Calculated properties

crystal, symmetry, case, observed, theory, remark, result
Y₂Ru₃Cu, R3̄m, +2.4% biaxial strain in the (0001) plane, -, PET-MAD-S 1.6 (machine-learned potential), -, E_strained − E_unstrained 15.52 meV/atom; mean in-plane stress σ∥ (positive = tensile) 5.730 GPa
In₅AlP₂As₄, P4mm, +1% uniaxial strain along [110], -, GGA-PBEsol, -, mean atomic volume 21.4 A^3/atom
Rb₂TiWN₄, I4̄, -, -, LAK, -, electron effective mass 0.59 m_0
Sr₂CaAl₇, P4̄m2, -, -, GGA-PBEsol, doubtful, density of electronic states g(E) within roughly 0.2 eV on either side of the Fermi level 0.364 states/eV per atom
Nb₄CdC₂As, P6̄m2, -, -, r2SCAN meta-GGA, -, ρ_calc 7.984 g/cm³; ⟨dNN⟩ 2.361 Å; lattice constant a 3.265 Å; cell parameter along the c axis 13.13 Å; mean distance d_avg of the 6 nearest atoms from the Cd site 3.075 Å
LuZrSbO₆, P312, -, -, GGA-PBEsol, without LO-TO splitting, top zone-centre optical mode 655 cm⁻¹
TiTcNiAl, F4̄3m, -, -, GGA-PBEsol, -, E_f -0.54 eV atom⁻¹
TaPt6Sb, P4/mmm, -, -, GGA-PBEsol, -, mean atomic volume 16.0 A^3/atom
Ba₃Sr₃Pb₂SbGe₃, C2, +2% biaxial strain in the (010) plane, -, r2SCAN meta-GGA, -, mean atomic volume 35.8 A^3/atom
ZnAg₂SiTe₃S, P1, -, -, PBEsol+D3, -, electron effective mass 0.10 m_0
Pt₃AuSn₈, R3̄, -, -, revTPSS, -, density of electronic states g(E) within roughly 0.4 eV on either side of the Fermi level 0.492 states/eV per atom
PtSeS, P2/m, P2/m order with 67% unlike pairs, -, HSE06+D3, -, calculated band gap 1.00 eV
Mo₂VSi₂, P4/mbm, -, -, revTPSS, doubtful: it includes the strain energy of another functional's geometry, E_f -0.43 eV atom⁻¹
PbCdSn₂Te₄, I4/mmm, -, -, GGA-PBEsol, -, calculated band gap 0.00 eV
Pd₂CuSn, P4/mmm, -, -, HSE06 hybrid DFT, -, mean atomic volume 15.5 A^3/atom
SnGe3Si10, R3m, -, -, GFN1-xTB (tight binding), -, density of electronic states g(E) within roughly 0.4 eV on either side of the Fermi level 0.099 states/eV per atom
ordered InAs₀.₅Sb₀.₅, P4/nmm, started as P4/nmm, -, r2SCAN meta-GGA, doubtful, density of electronic states g(E) within roughly 0.2 eV on either side of the Fermi level 0.312 states/eV per atom
Pt2Ni2CuRu3, I4mm, -, -, MS0, doubtful: it includes the strain energy of another functional's geometry, E_f 0.13 eV atom⁻¹
ZrSiTe (zirconium silicon telluride), -, "sheet, +3% uniaxial strain along a shortest lattice vector, other dimensions held", -, CHGNet 0.3.0 (machine-learned potential), -, min. optical phonon freq. at Γ (imag. as negative) -59.23 cm⁻¹
Sn2Ge2SeTe3, Pm, +1.6% uniaxial strain along [010], -, rev-vdW-DF2, -, mean atomic volume 29.1 A^3/atom
MgAu₅Hg₂, I4/mmm, -, -, GGA-PBEsol, doubtful, cell parameter along the c axis 16.49 Å
MgCuAs, I41md, -, MgCuAs (P4/nmm): volume = 16.31 Å³/atom (diffraction), r2SCAN meta-GGA, -, mean atomic volume 17.7 A^3/atom
Sb₂Te₃ (antimony(III) telluride), R3̄c, +1% uniaxial strain along [1-100], unstrained Sb2Te3 (R-3m): volume = 31.24 Å³/atom (diffraction), HSE06 hybrid DFT, -, mean atomic volume 36.4 A^3/atom
FeCoNi4, P21/m, -, -, GGA-PBEsol, -, density of electronic states g(E) within roughly 0.4 eV on either side of the Fermi level 1.118 states/eV per atom; spin polarization ratio near the Fermi energy -51.57 %; maximum local spin moment 2.693 μB
AgLi₂LaBi₂, P3̄m1, on the lattice of NaLi2LaBi2, -, HSE06 hybrid DFT, -, calculated band gap 0.39 eV
C₆H₁₂N₂S₄, P1̄, -, -, r2SCAN+D3(BJ), -, optical absorption threshold at 10 per micron 1.372 eV; reflectivity at 589 nm 14.58 %; index of refraction n for 589 nm light 1.997; imaginary refractive index (589 nm) 0.608; index of refraction n for 193 nm light 1.984; imaginary refractive index (193 nm) 0.580
MoCu3S4, Imm2, -, -, HSE06 hybrid DFT, -, net spin moment 0.12 Bohr magnetons per atom
Mg₂Zn₅S₇, R3m, -, -, HISS, -, mean atomic volume 20.4 A^3/atom
Sr₃SnTe₄, Pmm2, -, -, HSE06 hybrid DFT, -, longest Sn–neighbour distance in the first coordination sphere 3.587 Å
ordered W₀.₇₅Mo₀.₂₅N, Fdd2, -, -, PET-OMAD-S (machine-learned potential), -, mean atomic volume 10.0 A^3/atom
RuPdSi, P4/nmm, -, -, SevenNet-0 (machine-learned potential), doubtful: it relaxed to a cell whose proportions differ from the given one's by over 8%, elastic stiffness c11 199.5 GPa; elastic stiffness c12 180.8 GPa; elastic stiffness c13 150.9 GPa; elastic stiffness c33 278.6 GPa; elastic stiffness c44 -56.40 GPa
IrCuZnGa, I4̄m2, -1.2% biaxial strain in the (001) plane, -, r2SCAN meta-GGA, -, mean atomic volume 13.2 A^3/atom